Computed values

ZnTe (F-43m) / PBE / calculated bandgap: 1.07 eV [experiment: band gap = 2.26 eV (bulk)]
Ag3CdMg2 (P-3m1, no. 164) / PBE / calculated bandgap: 0.00 eV
In2NAs (R3m), (11-20) surface, 5.8 Å film / PBEsol / calculated bandgap: 0.24 eV
Ag3NbS2Te2 (Cmm2, no. 35) / PBE / calculated bandgap: 1.11 eV
Al6As5P (P31m, no. 157) / HSEsol / calculated bandgap: 2.37 eV
monoclinic Ag2CO3, (001)-oriented surface, film 14.8 angstroms in thickness / PBE / calculated bandgap: 0.82 eV [experiment: Ag2CO3 (P21/m): optical gap = 2.36 eV (from a Tauc plot for an indirect gap, at an unstated temperature, by diffuse reflectance, on a powder)]
AlIn4P3Sb2 (Cm, no. 8), (010)-oriented surface, film 8.5 angstroms in thickness / HSE06 / calculated bandgap: 1.68 eV
Mo3NaSe3 (P6_3/m, no. 176) / vdW-DF-cx / calculated bandgap: 0.00 eV